Calculated properties

evGW0@PBEsol run on La2ZnPtO6 (space group P21/c) finished: calculated smallest direct gap = 3.416 eV
GW (G₀W₀@PBE) run on rock-salt RbF (space group Fm-3m) finished: calculated smallest direct gap = 9.127 eV [measured: band gap 10.3 eV (rock salt, mostly low-temperature values)]
DFT-HSE06 run on naquite (iron monosilicide) finished: calculated smallest direct gap = 1.532 eV, median energy of the optical transitions = 4.740 eV [measured: smallest direct gap 0.08 eV (single crystal, 4.2 K, infrared reflectivity and THz spectroscopy)]
DFT (LDA) run on rutile HfO2 (space group P42/mnm) finished: calculated smallest direct gap = 3.904 eV [measured: HfO2 (phase not stated): smallest direct gap 5.9 eV]
HSE06+D3(BJ) run on C₂₂H₄F₈O₂ (space group P1̄, no. 2), under 4 GPa finished: calculated smallest direct gap = 2.559 eV
DFT-HSE06 run on SnGe₂SeTe₂ (space group Immm, no. 71) finished: calculated smallest direct gap = 0.384 eV
MN15-L run on TeSe (space group P1, no. 1), +1% [100] uniaxial strain finished: calculated smallest direct gap = 1.419 eV [measured: unstrained Se0.5Te0.5 (alloy, P3121): optical gap 0.75 eV (approximate, nominal composition, optical absorption)]
HSE06+D3(BJ) run on C₁₀H₈Br₂Cl₂As₂Pt (space group P1̄, no. 2) finished: calculated smallest direct gap = 2.155 eV
DFT-PBEsol run on RbSbF₄ (space group C2, no. 5) finished: calculated smallest direct gap = 4.338 eV
DFT-HSE06 run on LiBa₂CuSb₂ (space group P6̄m2, no. 187) finished: calculated smallest direct gap = 1.101 eV
r2SCANh run on In₂S₃ (diindium trisulfide) (space group R3̄c, no. 167), +1.5% uniaxial deformation along [0001], cell otherwise fixed finished: calculated smallest direct gap = 1.718 eV [measured: unstrained In2S3 (β, I41/amd): smallest direct gap 2.03 eV (300 K, optical)]
DFT-HSE06 run on fergusonite yttrium orthoniobate (space group C2/c, no. 15), [100]–[010] shear strain: +2.25% finished: calculated smallest direct gap = 5.456 eV, hole mass (harmonic mean over directions) = 1.710 m_e, energy relative to the unstrained cell = 1.108 meV/atom, shear stress = 1.260 GPa [measured: unstrained YNbO4 (C2/c): band gap 4.1 eV]